{"formula": "Ti2HfN3", "sg": "I4/mmm", "xc": "GGA-PBE", "E_f [eV per atom]": -1.73}
{"formula": "LaCrGe3", "sg": "P63/mmc", "xc": "GGA-PBE", "E_f [eV per atom]": -0.45}
{"formula": "rhombohedral BiFeO3", "sg": "R3c", "case": "-4.5% biaxial strain in the (0001) plane", "xc": "GGA-PBE", "remark": "not the ground state", "volume per atom [Å³ per atom]": 11.7, "measured": "unstrained BiFeO3 (R3c): volume 12.46 Å³/atom (298 K, diffraction)"}
{"formula": "Zr2S3Se", "case": "2D slab, cell parameters taken from Sn2S3Se", "xc": "GGA-PBEsol", "IP [eV]": 6.08}
{"formula": "hexagonal GeSb2Te4", "sg": "R-3m", "xc": "rev-vdW-DF2", "volume per atom [Å³ per atom]": 30.0}
{"formula": "K3ClI2", "sg": "P-3m1", "case": "under biaxial strain of +1.2% in the (11-20) plane", "xc": "r²SCAN", "strain along the (11-20) plane normal [%]": -0.933}
{"formula": "TiBaS3", "sg": "Pm-3m", "xc": "LDA", "DOS near EF (about ±0.2 eV) [states/eV per atom]": 0.263, "relative total energy (Amm2 phase taken as zero) [meV/atom]": -1.74}
{"formula": "HgGeO3", "sg": "R32", "case": "under biaxial strain of -1% in the (0001) plane", "xc": "WC", "volume per atom [Å³ per atom]": 11.7}
{"formula": "α-MoHg2O4", "sg": "C2/c", "case": "ε_[001] = +0.8%, uniaxial", "xc": "HSE06@PBE", "remark": "doubtful: the k-points may have missed a band edge, or a crossing of bands", "calculated band-gap energy [eV]": 2.60}
{"formula": "hcp Ag", "case": "under biaxial strain of +1.2% in the (10-10) plane", "xc": "SCC-DFTB (tight binding)", "lowest optical-branch frequency at the BZ center (negative for an imaginary mode) [cm-1]": 38.52}
{"formula": "MoSSe", "case": "sheet", "xc": "r²SCAN", "remark": "doubtful", "DOS near EF (about ±0.2 eV) [states/eV per atom]": 0.433}
{"formula": "wurtzite GaP", "xc": "MACE-MPA-0 (machine-learned potential)", "lowest optical-branch frequency at the BZ center (negative for an imaginary mode) [cm-1]": 83.63}
{"formula": "BiInO2Se", "sg": "I4mm", "xc": "GGA-PBE", "DOS near EF (about ±0.2 eV) [states/eV per atom]": 0.172}
{"formula": "A-La2O3", "case": "under biaxial strain of -1.5% in the (11-20) plane", "xc": "GGA-PBEsol", "strain along the (11-20) plane normal [%]": 1.546}
{"formula": "ZnSnCd2O4", "sg": "Pm", "case": "under biaxial strain of +2.4% in the (001) plane", "xc": "MACE-MPA-0+D3(BJ) (machine-learned potential)", "strain energy Es [meV/atom]": 5.899, "mean biaxial stress (tension positive) [GPa]": 2.569}
{"formula": "Bi3Mn4As", "sg": "P-6m2", "xc": "revTPSS", "net spin moment [μB per atom]": 1.76}
{"formula": "brookite TiO2", "sg": "Pbca", "case": "-1.5% uniaxial strain along [010]", "xc": "SevenNet-l3i5 (machine-learned potential)", "strain energy Es [meV/atom]": 1.255, "uniaxial stress σ (positive in tension) [GPa]": -2.434}
{"formula": "ZnMgS10", "sg": "C2/m", "xc": "PBE+D3(BJ)", "E_f [eV per atom]": -0.19}
{"formula": "W2HfGe3Si3", "sg": "I4mm", "xc": "MS2", "remark": "doubtful: it includes the strain energy of another functional's geometry", "E_f [eV per atom]": -0.17}
{"formula": "rock-salt PbTe", "sg": "Fm-3m", "case": "1.5 GPa", "xc": "LDA", "volume per atom [Å³ per atom]": 31.1, "measured": "PbTe (Fm-3m) at ambient pressure: volume 33.36 Å³/atom (120 K, diffraction)"}
{"formula": "WC-type NbN", "sg": "P-6m2", "xc": "rSCAN", "remark": "doubtful: it includes the strain energy of another functional's geometry", "E_f [eV per atom]": -1.37, "measured": "NbN (phase not stated): formation enthalpy -59 kcal/mol, or -1.28 eV/atom (298 K)"}
{"formula": "AgHf2", "sg": "I4/mmm", "case": "under biaxial strain of +3% in the (001) plane", "xc": "GGA-PBEsol", "strain along the (001) plane normal [%]": -3.934}
{"formula": "TaNb3C2N2", "sg": "I4/mmm", "case": "-1% biaxial strain in the (001) plane", "xc": "r²SCAN", "DOS near EF (about ±0.2 eV) [states/eV per atom]": 0.389, "strain energy Es [meV/atom]": 5.540, "mean biaxial stress (tension positive) [GPa]": -8.323}
{"formula": "La3AgGeS7", "sg": "P63", "xc": "GGA-PBE", "volume per atom [Å³ per atom]": 23.5}
{"formula": "GaAlSc2O6", "sg": "Cm", "case": "under biaxial strain of +1.2% in the (010) plane", "xc": "GGA-PBE", "a-axis lattice constant [Å]": 12.10, "b [Å]": 3.071, "unit cell dimension c [Å]": 6.485, "crystal density [g cm⁻³]": 4.070, "average nearest-neighbor distance [Å]": 1.950, "minimum distance from Ga to its nearest neighbors [Å]": 1.867}
{"formula": "TiZrBa2O6", "sg": "P4/mmm", "case": "ε_[110] = -2%, uniaxial", "xc": "GGA-PBE", "volume per atom [Å³ per atom]": 14.1}
{"formula": "TiZr2HfSi4", "sg": "Pmm2", "xc": "PW91", "DOS near EF (about ±0.2 eV) [states/eV per atom]": 0.416}
{"formula": "TiAl2PbO6", "sg": "P4/mmm", "xc": "revPBE", "directional harmonic mean hole mass ⟨1/mh*⟩⁻¹ [m_e]": 2.304}
{"formula": "SnCuAg2", "sg": "Pmm2", "case": "under biaxial strain of -2% in the (001) plane", "xc": "LDA", "strain energy Es [meV/atom]": 6.683, "mean biaxial stress (tension positive) [GPa]": -3.005}
{"formula": "Al8P7As", "sg": "Pmm2", "xc": "r²SCAN", "me* [m_e]": 0.32}
{"formula": "B20 MnSi", "sg": "P213", "xc": "GGA-PBE", "DOS near EF (about ±0.2 eV) [states/eV per atom]": 0.629, "spin polarisation near the Fermi level [%]": -43.52, "maximum spin magnetic moment on a single atom [μB]": 0.968, "measured": "ordered moment 0.4 μB (cubic B20, for Mn, 0 K)"}
{"formula": "Ag17La2", "sg": "R-3m", "xc": "rev-vdW-DF2", "DOS near EF (about ±0.4 eV) [states/eV per atom]": 0.459}